Task: estimate the PET-OMAD-S (machine-learned potential) result for Ge5Si (I-4m2).
Answer: C44 52.33 GPa, Poisson's ratio νH in the Hill approximation 0.246, empirically estimated Vickers hardness 6.334 GPa, longitudinal sound velocity vl (polycrystalline) 5.055 km/s, transverse acoustic velocity vT in polycrystalline form 2.935 km/s and elastic Debye temperature θD 344.8 K

Q: What does EAM (force field) give for hcp silver (-0.5% (0001) biaxial strain)?
A: The volume is 17.0 Å3/atom.
In the lab, unstrained Ag (P63/mmc) shows a volume of 17.81 Å³/atom (diffraction).

Q: What does DFT (PBEsol) give for GaAlP2 (No. 156)?
A: The C33 is 180.4 GPa, the C44 is 38.60 GPa, the Poisson's ratio νH in the Hill approximation is 0.265, the empirically estimated Vickers hardness is 7.214 GPa, the longitudinal sound velocity vl (polycrystalline) is 6.782 km/s and the transverse acoustic velocity vT in polycrystalline form is 3.837 km/s.

Q: What does DFT-LDA give for Cd2TiSnO6 (R3) (remark: doubtful: it includes the strain energy of another functional's geometry)?
A: The energy of mixing ΔE_mix (reference states: CdTiO3 and CdSnO3, both in space group R-3) is 24.83 meV/atom.